DFT results

At the r2SCAN level, La2Ag4ZnPb [R-3m] shows a density of states within about 0.2 eV of the Fermi level of 0.381 states/eV per atom.
At the PBEsol level, SrCd2As2 [P-3m1] ((0001) biaxial strain, ε = +1.2%) shows a volume of 25.5 Å³/atom.
At the r2SCAN level, scheelite-type AgReO4 ((100) biaxial strain, ε = +3.6%) shows a calculated band gap of 2.29 eV.
At the PBEsol level, MgYGaSnN4 [Pm] shows a lowest optical phonon at the zone centre (negative if imaginary) of 96.60 cm⁻¹.
At the rev-vdW-DF2 level, hexagonal BN (uniaxial strain ∥ [1-100]: -0.8%) (remark: doubtful) shows a hole mass (harmonic mean over directions) of 0.964 m_e.
At the PBE level, Ir [Im-3m] shows a volume of 15.1 Å³/atom. Experiment gives Ir (Fm-3m) a volume of 14.15 Å³/atom (diffraction).
At the PBE+U level, Eu3Cu4Ga7 [C2/m] shows a largest spin moment on one atom of 6.730 μB.
At the PBE level, SnCSi2O8 [C2] (-2.25% biaxial strain in the (001) plane, other dimensions held) (remark: doubtful) shows a hole mass (harmonic mean over directions) of 3.479 m_e.
According to r2SCAN, BaAu4P2 [R-3m] has a calculated band gap of 0.00 eV.
At the PBE level, NiZnSn2 [P-3m1] (-2% biaxial strain in the (0001) plane) shows a lowest optical phonon at the zone centre (negative if imaginary) of 120.5 cm⁻¹.
According to PBE, TaNbRu2 [P4/mmm] (-3.6% biaxial strain parallel to (001), zero out-of-plane strain) has a density of states within about 0.2 eV of the Fermi level of 0.822 states/eV per atom, an energy relative to the unstrained cell of 74.12 meV/atom and a mean in-plane stress, positive in tension of -22.16 GPa.
According to r2SCAN, Pb3SSe2 [C2/m] (+2.4% biaxial strain in the (001) plane) has an energy relative to the unstrained cell of 7.447 meV/atom and a mean in-plane stress, positive in tension of 1.726 GPa.
At the PBEsol level, Li4Ti2SiGeO10 [P-4m2] shows an energy of formation of -2.59 eV/atom.
According to HSE06@PBE, wurtzite BeO ([11-20] axis strained by +3%, remaining dimensions unchanged) has a calculated smallest direct gap of 9.127 eV. Measurements on unstrained BeO (P63mc) find a band gap of 10.5 eV (300 K, average over anisotropy).
According to rev-vdW-DF2, SnGeSe2 [Cmc21] ((100) biaxial strain, ε = +2.4%) has a longest distance from Se to its first shell of neighbours of 3.492 Å.
According to PBE+D3(BJ), cubic ZnS (uniaxial strain ∥ [111]: -0.75%) has a volume of 19.3 Å³/atom. Measurements on unstrained ZnS (F-43m) find a volume of 19.84 Å³/atom (diffraction).
According to PBE, hexagonal La2O3 [P-3m1] has a static permittivity of 30.8. In the lab, La2O3 (P-3m1) shows a static permittivity of 30 (approximate).
At the HSE06@PBE level, CaH12O6Br2 [P321] (uniaxial strain ∥ [0001]: -0.5%) shows a calculated smallest direct gap of 5.453 eV.
According to PBEsol, Zr2Ti2VN5 [R-3m] ((0001) biaxial strain, ε = -0.8%) has a lattice constant a of 3.037 Å, a lattice constant c of 37.68 Å, a density of 6.606 g/cm³, a mean distance to the nearest neighbour of 2.140 Å, a shortest distance from V to its first shell of neighbours of 2.089 Å and a longest distance from V to its first shell of neighbours of 2.089 Å.
According to r2SCAN, Zr5C2N3 [C2/m] has an energy of formation of -1.68 eV/atom.
At the MACE-MPA-0 (machine-learned potential) level, SrCaCu2Se4 [P4/mmm] ((100) biaxial strain, ε = -2.25%) shows a volume of 23.5 Å³/atom.
According to PBE, Ge3Si3N8 [Cc] (+2.4% biaxial strain parallel to (001), zero out-of-plane strain) has a calculated band gap of 2.65 eV.
At the vdW-DF-cx level, α-Ga2O3 [R-3c] (-2.4% uniaxial strain along [11-20]) (remark: doubtful) shows a hole mass (harmonic mean over directions) of 1.287 m_e.
At the PBEsol level, cubic BaZrO3 shows a shear modulus (Hill average) of 98.01 GPa, a Young's modulus (Hill average) of 244.9 GPa, an elastic constant C11 of 323.8 GPa, an elastic constant C12 of 82.64 GPa and an elastic constant C44 of 85.31 GPa. Experiment gives it a shear modulus of 103 GPa and a Young's modulus of 243 GPa.